Task: estimate the r²SCAN result for F₂₄Lu₄Na₇Rb₅ in P2₁.
Answer: E_form -3.54 eV atom⁻¹

Q: What does r2SCAN+rVV10 give for K₃SbTe₄ in I-43m?
A: The total magnetic moment per atom is 0.00 μ_B/atom.

Q: What does r2SCAN+rVV10 give for Bi₈I₃Pt₅ in C2/m?
A: The atomic volume is 28.5 Å³ per atom.

Q: What does r²SCAN give for CeNiBN in P4/nmm?
A: The mass density is 7.68 g cm⁻³, the energy above the lowest-energy combination of other phases is -16 meV/atom, the E_coh is 6.01 eV atom⁻¹ and the total density of states (TDOS) at E_F is 0.54 per eV per atom.

Q: What does r²SCAN give for Li₅Mg₂N₃ in R-3m?
A: The mass density is 2.00 g cm⁻³, the energy above the lowest-energy combination of other phases is 29 meV/atom and the E_coh is 3.18 eV atom⁻¹.

Q: What does r2SCAN+U give for CoF₆K₂Li in P-3m1?
A: The E_form is -2.76 eV atom⁻¹.

Q: What does GGA-PBE give for Cl₃CsTi in P-6m2?
A: The maximum local moment m_max is 0.70 μ_B, the magnetization is 0.00 T and the energy by which FM order is favored over the best competing order is -3 meV per magnetic atom.

Task: estimate the r2SCAN, for the best-conducting or the mean polarisation result for half-Heusler CoNbSb (remark: above a zero of ε1 at 0.75 eV that is too damped to count).
Answer: lowest plasmon excitation energy (polarization-averaged or polarized along the best-conducting direction) 18.81 eV

Task: estimate the r2SCAN+rVV10 result for InLiSe₄Sn₂ in C2/m.
Answer: atomic volume 24.6 Å³ per atom

Q: What does r²SCAN give for Cs2BiCuBr6 in Fm-3m?
A: The E_form is -1.26 eV atom⁻¹.

Task: estimate the r²SCAN result for IrSeSn in P2₁/c.
Answer: total magnetic moment per atom 0.00 μ_B/atom

Q: What does HSE06 give for tetragonal OPd?
A: The calculated direct band gap is 0.91 eV.
When OPd (P42/mmc) is measured, the optical gap is 0.6 eV (298 K, diffuse reflectance).

Q: What does GGA-PBEsol give for Ca₂MgO₆W in R3 (remark: without LO-TO splitting)?
A: The ω_max(Γ) is 828 cm-1.
Measurements on Ca2MgO6W (P21/c) find a highest zone-centre phonon of 836 cm⁻¹ (powder, Raman).

Q: What does r2SCAN, from the optical spectrum give for SrCu2Ga in R-3m (wavelength: 497, thickness: 10)?
A: The free-carrier plasma frequency ω_p is 5.87 eV.

Q: What does r²SCAN give for O₅Ta₂ in I4/mmm?
A: The E_form is -3.05 eV atom⁻¹.
Experimentally, O5Ta2 (phase not stated) has a formation enthalpy of -2020 kJ/mol.

Task: estimate the r²SCAN result for LiAg2Ga in Fm-3m.
Answer: rms Fermi velocity 12.92 10⁵ m/s

Q: What does AMSET (r2SCAN's bands fitted to HSE06's, with spin-orbit coupling) give for LiCuIn2S4 in I-4?
A: The Seebeck coefficient calculated with AMSET at 300 K and a hole concentration of 10¹⁹ cm⁻³ is 437 μV K⁻¹ and the inverse hole lifetime due to polar phonons in the impurity-free crystal at 300 K is 69.7 per ps.

Task: estimate the r²SCAN result for As₂LiPd₂Y in P6₃/mmc.
Answer: atomic volume 17.3 Å³ per atom

Q: What does GGA-PBEsol give for SmTaC2 in R-3m?
A: The mean linear thermal expansion coefficient at 300 K (full QHA, PBEsol) is 7.6 ×10⁻⁶ K⁻¹, the proportion of the expansion from γ > 0 modes offset by γ < 0 modes at 300 K in PBEsol is 0.0 % and the magnitude of the PBEsol mean coefficient of linear thermal expansion α_L at 300 K is 7.3 ×10⁻⁶ K⁻¹.

Task: estimate the HSE06 result for NaAuTe2 in P4/mbm.
Answer: calculated energy band gap 0.77 eV

Q: What does r²SCAN give for Se₄Zr₃ in Cmmm?
A: The total magnetic moment per atom is 0.00 μ_B/atom.

Q: What does r²SCAN give for IrGa3 in P42/mnm?
A: The E_form is -0.38 eV atom⁻¹.
Experiment gives it a formation enthalpy of -165 kJ/mol (298 K, direct synthesis calorimetry).

Task: estimate the r2SCAN+rVV10 result for Rh₃Te₄ in C2/m.
Answer: E_form -0.41 eV atom⁻¹

Task: estimate the r²SCAN result for B₃C₃La in Pmma.
Answer: E_form -0.30 eV atom⁻¹